DFT results

| Formula | Space group | measured | Functional | Result |
|---|---|---|---|---|
| Y3Ag2Al9 | Immm, No. 71 | - | DFT-r2SCAN | ρa(300 K) 23 μΩ cm; ρ (I ∥ b) at 300 K 32 μΩ cm; c-axis resistivity at 300 K 46 μΩ cm |
| hexagonal V2N | - | - | DFT-r2SCAN | ρa(300 K) 42 μΩ cm; c-axis resistivity at 300 K 30 μΩ cm |
| SnP3 | R-3m, No. 166 | - | DFT-r2SCAN | ρa(300 K) 38 μΩ cm; c-axis resistivity at 300 K 17 μΩ cm |
| Y2Sc2O | P4/mmm | - | DFT-r2SCAN | ρa(300 K) 67 μΩ cm; c-axis resistivity at 300 K 48 μΩ cm |
| Ba3Pd2Zn2 | Immm, No. 71 | - | DFT-r2SCAN | ρa(300 K) 46 μΩ cm; ρ (I ∥ b) at 300 K 53 μΩ cm; c-axis resistivity at 300 K 83 μΩ cm |
| LaRh2B2C | I4/mmm, No. 139 | - | DFT-r2SCAN | ρa(300 K) 14 μΩ cm; c-axis resistivity at 300 K 23 μΩ cm |
| Li8Pb3 | R-3m, No. 166 | - | DFT-r2SCAN | ρa(300 K) 18 μΩ cm; c-axis resistivity at 300 K 51 μΩ cm |
| Sr3MnN3 | P63/m | - | DFT-PBEsol | ρa(300 K) 1000 μΩ cm; c-axis resistivity at 300 K 72 μΩ cm |
| Sc4AsTe3 | Cmmm | - | DFT-r2SCAN | ρa(300 K) 62 μΩ cm; ρ (I ∥ b) at 300 K 43 μΩ cm; c-axis resistivity at 300 K 37 μΩ cm |
| Zr2CS MAX phase | P63/mmc | resistivity = 176 μΩ cm (211 MAX phase, hexagonal, ceramic, 99.2% dense, 293.15 K, four-probe) | DFT-r2SCAN | ρa(300 K) 13 μΩ cm; c-axis resistivity at 300 K 27 μΩ cm |
| BaSn | Cmcm | - | PBEsol + SOC | ρa(300 K) 70 μΩ cm; ρ (I ∥ b) at 300 K 230 μΩ cm; c-axis resistivity at 300 K 39 μΩ cm |
| Mg4IrCu | I422 | - | PBEsol + SOC | ρa(300 K) 21 μΩ cm; c-axis resistivity at 300 K 20 μΩ cm |
| Nb3SiC | Cmcm | - | DFT-r2SCAN | ρa(300 K) 62 μΩ cm; ρ (I ∥ b) at 300 K 52 μΩ cm; c-axis resistivity at 300 K 25 μΩ cm |
| Pd2AgZn | P4/mmm, No. 123 | - | DFT-r2SCAN | ρa(300 K) 2.7 μΩ cm; c-axis resistivity at 300 K 2.9 μΩ cm |
| YbZn2Sb2 | P-3m1, No. 164 | - | DFT-r2SCAN | ρa(300 K) 52 μΩ cm; c-axis resistivity at 300 K 110 μΩ cm |
| Ti2GaC MAX phase | P63/mmc | - | DFT-r2SCAN | ρa(300 K) 11 μΩ cm; c-axis resistivity at 300 K 53 μΩ cm |